First-principles data

orthorhombic B₄O₇Pb in Pmn2₁; revPBE; lattice constant a: 11.045 Å; lattice constant b: 4.533 Å; lattice constant c: 4.322 Å [observed: a = 10.86, b = 4.463, c = 4.251 Å (293 K, diffraction, on the paper's own axes)]
cubic B₆K in Pm-3m; AM05; lattice constant a: 4.204 Å [observed: a = 4.232 Å (CaB6 type, 300 K, X-ray diffraction)]
tetragonal AuHf in P4/nmm; revPBE; lattice constant a: 3.531 Å; lattice constant c: 6.416 Å [observed: a = 3.46 Å (TiCu type (B11))]
cubic B₆Ca in Pm-3m; MS2; lattice constant a: 4.129 Å [observed: a = 4.152 Å]